Computed values

AgMgGaTe3 (P-4)
functional: HSEsol
net moment: 0.00 μB/atom

Gd2Ni2In (Cmmm, orthorhombic)
functional: r2SCAN meta-GGA
density: 8.77 g/cm³
energy above competing phases: -22 meV/atom
cohesive energy: 4.43 eV/atom
states at Fermi level: 0.60 per eV per atom

Rh6Ga19 (C2/m, monoclinic)
functional: revTPSS
net moment: 0.00 μB/atom

NaSn2S3 (Immm)
functional: r2SCAN+rVV10
density: 4.45 g/cm³
energy above competing phases: 55 meV/atom
cohesive energy: 3.61 eV/atom
states at Fermi level: 0.29 per eV per atom

(01-12)-oriented Rh3ZnAl2 surface (P-3m1, trigonal)
functional: the study of adsorption in HSE06+D4 (starting from r2SCAN's structures)
adsorption energy of H by HSE06+D4: -0.64 eV
adsorption energy of CO by HSE06+D4: -2.222 eV
adsorption energy of H less that of CO by HSE06+D4: 1.58 eV

ScAg2 (I4/mmm)
functional: r2SCAN+rVV10
density: 7.90 g/cm³
energy above competing phases: -56 meV/atom
cohesive energy: 3.81 eV/atom
states at Fermi level: 0.36 per eV per atom

V4Ga2CN (P-3m1, trigonal)
functional: r2SCAN meta-GGA
elongation of the equilibrium shape: 1.39
flatness of the equilibrium shape: 1
share of the equilibrium shape on its main form of face: 52 %
mean surface energy of the equilibrium shape: 2.11 J/m²
formation energy of a 5 nm particle: -0.524 eV per atom
sphericity of the equilibrium shape: 0.92

BaInAlTe4 (P4/nbm)
functional: r2SCAN+rVV10
volume: 37.1 Å³/atom

PrIrBr (P-3m1, trigonal)
functional: r2SCAN+D4
energy of formation: -1.39 eV/atom

LaZn11 (I41/amd, tetragonal)
functional: r2SCAN meta-GGA
theoretical band gap: 0.00 eV
experiment: band gap = 0 eV (a metal, no gap)

La3Mg2 (I4/mmm, tetragonal)
functional: optB86b-vdW
energy of formation: -0.06 eV/atom

Si3C (P-4m2, tetragonal)
functional: r2SCAN meta-GGA
shear modulus: 96 GPa
Young's modulus: 231 GPa